compound  space group  system  experiment  theory  remark  highest Γ-point phonon frequency [cm-1]
AsBi2PSc4  P2/m  shear strain of +3.6% between the [010] and [001] directions  -  r²SCAN  without LO-TO splitting  284
ClF2La  R-3m  -  -  HSE06+D3  without LO-TO splitting  381
B2 CoGa  Pm-3m  -  -  PET-OMat-S (machine-learned potential)  without LO-TO splitting  227
ordered Mg0.5Zn0.5Y  P4/mmm  -  -  PBEsol  without LO-TO splitting  219
zirconium diselenide  Pbca  -  -  MACE-MPA-0 (machine-learned potential)  without LO-TO splitting  193
zincblende indium phosphide  -  biaxially strained by +2% in the (110) plane  InP (F-43m): highest zone-centre phonon = 304 cm⁻¹ (at room temperature, by Raman scattering, on a single crystal)  PBEsol  without LO-TO splitting  288
PdCu2  C2/m  +2.4% uniaxial strain along [100]  -  MACE-MPA-0 (machine-learned potential)  without LO-TO splitting  217
CoKO2  P4/nmm  biaxially strained by +1% in the (001) plane  -  PBEsol  not the ground state; without LO-TO splitting  754
CGe2PbSi2  Imm2  lattice fixed to that of SnSi2CGe2  -  r²SCAN  without LO-TO splitting  511
NbTi5C6  P-3m1  +1.5% uniaxial strain along [0001]  -  PET-MAD-S 1.6 (machine-learned potential)  without LO-TO splitting  695
ordered Si0.5Sn0.5  R-3m  -  -  LDA  without LO-TO splitting  455
Al2AuZr  P4/mmm  -  -  LDA  without LO-TO splitting  329
GeIn2STe2  P3m1  -  -  LDA  without LO-TO splitting  179
Pb2BeS3  Immm  -  -  MACE-MPA-0 (machine-learned potential)  without LO-TO splitting  279
Al3As3Ga2Sb2  Cm  +1% biaxial strain parallel to (001), zero out-of-plane strain  -  r²SCAN  without LO-TO splitting  346
ordered Sr0.5Ca1.5Zn  P4/mmm  -  -  PBEsol  without LO-TO splitting  181
BiSbOS2  Ima2  on the lattice of YBiOS2  -  PBEsol  without LO-TO splitting  441
NiPdTi4  Cmmm  -  -  EAM (force field)  without LO-TO splitting  280
CdGeIn2Sr  I4mm  -  -  PBEsol  without LO-TO splitting  203
SSe2Sn4Te  C2/m  -  -  r²SCAN  without LO-TO splitting  166
Bi2S3  R-3c  -0.8% uniaxial strain along [0001]  -  PBEsol  without LO-TO splitting  284
Al2CoCu  Imm2  -  -  r²SCAN  without LO-TO splitting  406
Ba2CaSb2Sr  P-4m2  -  -  optB88-vdW  without LO-TO splitting  161
InO6SbTe  P312  -  -  PBEsol  without LO-TO splitting  629